{"compound": "V3Hg", "space_group": "Pm-3n", "method": "SevenNet-0 (machine-learned potential)", "longitudinal speed of sound in a polycrystal [km/s]": 4.600, "transverse speed of sound in a polycrystal [km/s]": 1.653, "elastic Debye temperature [K]": 223.8}
{"compound": "Zr₅W", "space_group": "C2/m, #12", "method": "r²SCAN", "density [g/cm³]": 8.094, "mean distance to the nearest neighbour [Å]": 2.892, "lattice constant a [Å]": 11.14, "lattice constant b [Å]": 3.430, "lattice constant c [Å]": 7.327, "β of the conventional cell [°]": 110.3}
{"compound": "Ba₂AuCuAl₆", "space_group": "R3̄m, #166", "method": "DFT-LDA", "density of states within about 0.2 eV of the Fermi level [states/eV per atom]": 0.354}
{"compound": "V2Ru3Cu", "space_group": "P4/mmm", "method": "GGA-PBEsol", "remark": "without LO-TO splitting", "top optical phonon [cm-1]": 321}
{"compound": "SrRuNiSi₂", "space_group": "I4̄m2, #119", "method": "GGA-PBEsol", "bulk modulus [GPa]": 98}
{"compound": "Pd₂InF₈", "space_group": "C2/m, #12", "system": "ε_[010] = -0.5%, uniaxial", "method": "PET-MAD-S 1.6 (machine-learned potential)", "lowest optical phonon at the zone centre (negative if imaginary) [cm⁻¹]": 67.15}
{"compound": "ordered Hf₀.₅Ti₀.₅B₂", "space_group": "Immm, #71", "method": "MACE-MPA-0 (machine-learned potential)", "volume [Å³/atom]": 9.3}
{"compound": "BeCd₃TeS₃", "space_group": "R3m, #160", "method": "PET-MAD-S 1.6 (machine-learned potential)", "shear modulus (Hill average) [GPa]": 21.73, "Young's modulus (Hill average) [GPa]": 58.02, "elastic constant C11 [GPa]": 87.57, "elastic constant C12 [GPa]": 39.50, "elastic constant C13 [GPa]": 42.15, "elastic constant C33 [GPa]": 106.9}
{"compound": "Ba2Sr2Zn4Si3Ge", "space_group": "I4mm", "method": "r2SCAN+SOC", "volume [Å³/atom]": 24.7}
{"compound": "ordered Ge₀.₄Sn₀.₆", "space_group": "R3m, #160", "method": "GGA-PBEsol", "energy of formation [eV/atom]": 0.04}
{"compound": "KNa₂SbO₄", "space_group": "I4̄2m, #121", "method": "GGA-PBEsol", "shear modulus (Hill average) [GPa]": 16.38, "Young's modulus (Hill average) [GPa]": 42.93, "elastic constant C11 [GPa]": 93.28, "elastic constant C12 [GPa]": 24.61, "elastic constant C13 [GPa]": 29.07}
{"compound": "Ti₂Ag", "space_group": "I4/mmm, #139", "system": "+2% [100] uniaxial strain, lateral dimensions fixed", "method": "EAM (force field)", "remark": "without LO-TO splitting", "top optical phonon [cm-1]": 235}
{"compound": "Y₂CBr₂", "space_group": "R3̄m, #166", "method": "DFT-LDA", "calculated band gap [eV]": 0.76}
{"compound": "Li₂ZnCl₂Br₂", "space_group": "Cmmm, #65", "method": "PET-MAD-S 1.6 (machine-learned potential)", "lowest optical phonon at the zone centre (negative if imaginary) [cm⁻¹]": 67.75}
{"compound": "AgLi₂LaP₂", "space_group": "P3̄m1, #164", "system": "+3% [0001] uniaxial strain, lateral dimensions fixed", "method": "r²SCAN", "energy relative to the unstrained cell [meV/atom]": 6.432, "uniaxial stress, positive in tension [GPa]": 3.657}
{"compound": "AuCu", "space_group": "P2₁3, #198", "method": "DFT-LDA", "volume [Å³/atom]": 14.1, "experiment": "AuCu (P4/mmm): volume = 14.39 Å³/atom (diffraction)"}